Computed values

| formula | space group | system | method | remark | result | measured |
|---|---|---|---|---|---|---|
| AuAg3 | Pmm2 | - | PBEsol | - | mean atomic volume 16.7 A^3/atom | - |
| Al₃Ni₆TaTi₂ | Immm | - | MACE-MPA-0 (machine-learned potential) | - | B0 167 GPa | - |
| AgHg₂Te₄Tl | I4̄2m | - | r²SCAN | - | mean atomic volume 35.4 A^3/atom | - |
| Ag₂AsCuTe₄ | I4̄ | biaxial ε∥ = +1%, (110) plane | PET-OMAD-S (machine-learned potential) | - | strain energy 1.230 meV atom⁻¹; average in-plane stress (tensile positive) 0.662 GPa | - |
| Ag₃SbTe₄ | I4̄2m | - | PBEsol | - | B0 47 GPa | - |
| In₇P₅Sb₂ | R3m | - | LDA | doubtful: it includes the strain energy of another functional's geometry | formation energy from the elements -0.14 eV/atom | - |
| Ba3As2P | P-62m | - | vdW-DF3-opt1 | - | electron effective mass m* 0.26 mₑ | - |
| Al₄As₃InN₂ | R3m | - | PBEsol | - | mean atomic volume 18.3 A^3/atom | - |
| LaAg2Al3 | P6/mmm | - | HSE12s | - | calculated electronic band gap 0.00 eV | - |
| NaS₂Sc | R3̄m | - | r²SCAN | - | formation energy from the elements -2.03 eV/atom | - |
| Al₆As₄BSb₃ | C2/m | - | PBEsol | without LO-TO splitting | highest-frequency Γ mode without LO–TO splitting 281 1/cm | - |
| N₂OZr₂ | I4/mmm | - | HSE12s | - | calculated smallest valence-to-conduction band gap at the same k-point 3.207 eV | - |
| HgIn₂Te₄ | P4̄2m | - | optB88-vdW | - | formation energy from the elements -0.27 eV/atom | - |
| CoSi₂WZr | I4̄m2 | +3% (110) biaxial strain, out-of-plane dimension fixed | PBEsol | - | softest optical mode frequency at q = 0 (negative if unstable) 85.21 1/cm | - |
| AlCuOs | P4/nmm | - | HSE06 | without LO-TO splitting | highest-frequency Γ mode without LO–TO splitting 325 1/cm | - |
| Al₂CuLi₄Zn | Cmmm | - | PBEsol | - | crystallographic density Dx 3.016 g cm⁻³; mean nearest-neighbour distance 2.595 angstrom; unit-cell edge length a 5.220 angstrom; lattice parameter b 8.522 angstrom; lattice constant c 5.214 angstrom; average Li-site bond length (12 nearest neighbors) 2.748 angstrom | - |
| NiPd₄ | I4/mmm | - | PBEsol | - | B0 205 GPa | - |
| FI₂Y | P6₃/mmc | biaxial ε∥ = -3%, (112̄0) plane | r²SCAN+D3(BJ)-ATM | - | mean atomic volume 27.1 A^3/atom | - |
| GeO₂ | Pbca | - | PBEsol | - | mean atomic volume 9.8 A^3/atom | GeO2 (P42/mnm): volume 9.23 Å³/atom (diffraction) |
| VFe4AlPb2 | R-3m | - | r²SCAN | doubtful: the gap is so narrow that the bands may be crossed or inverted | calculated smallest valence-to-conduction band gap at the same k-point 0.144 eV | - |
| CdCu2GeTeSe3 | Cm | - | PET-OMat-S+D3(BJ) (machine-learned potential) | without LO-TO splitting | highest-frequency Γ mode without LO–TO splitting 257 1/cm | - |
| HfNNb₂ | P4/nmm | biaxial ε∥ = +3%, (001) plane | r²SCAN+SOC | - | strain energy 23.05 meV atom⁻¹; average in-plane stress (tensile positive) 7.553 GPa | - |
| In₂PbRb₂Sn | P4mm | - | MACE-MPA-0 (machine-learned potential) | - | modulus of rigidity (Hill average) 7.14 GPa; E_VRH 18.15 GPa; C11 22.38 GPa; C12 10.36 GPa; C13 8.20 GPa; C33 21.03 GPa | - |
| B₃V₂ | Cmcm | - | SOGGA | - | N(E) within ~0.2 eV of EF 0.381 states/eV per atom | - |
| AlNi | P6₃/mmc | - | LDA | - | mean atomic volume 13.4 A^3/atom | AlNi (Pm-3m): volume 11.96 Å³/atom (diffraction) |
| Ag₂AuCl₆Na₃ | C2/m | - | HSE06 | without LO-TO splitting | highest-frequency Γ mode without LO–TO splitting 338 1/cm | - |
| MoSe₆TaV₂ | R3 | at 5 GPa | r²SCAN | doubtful | largest single-site spin moment (m_max) 2.197 Bohr magnetons | - |
| CSi₂SrTa₂ | P4/mmm | lattice parameters set to SrMo₂Si₂C values | HSE06 | - | N(E) within ~0.2 eV of EF 0.272 states/eV per atom | - |
| AuZn₄ | I4/mmm | - | MACE-MPA-0 (machine-learned potential) | - | mean atomic volume 15.7 A^3/atom | - |
| AsCoO₄ | C2/m | at 4 GPa | evGW0@PBEsol | - | calculated smallest valence-to-conduction band gap at the same k-point 2.910 eV | - |
| Hg₃STe₂ | P6₃mc | - | Stillinger-Weber (force field) | - | B0 49 GPa | - |
| wurtzite InSb | - | biaxial ε∥ = -4.5%, (0001) plane | TASK | - | calculated electronic band gap 0.28 eV | unstrained InSb (zinc blende, F-43m): band gap 0.24 eV |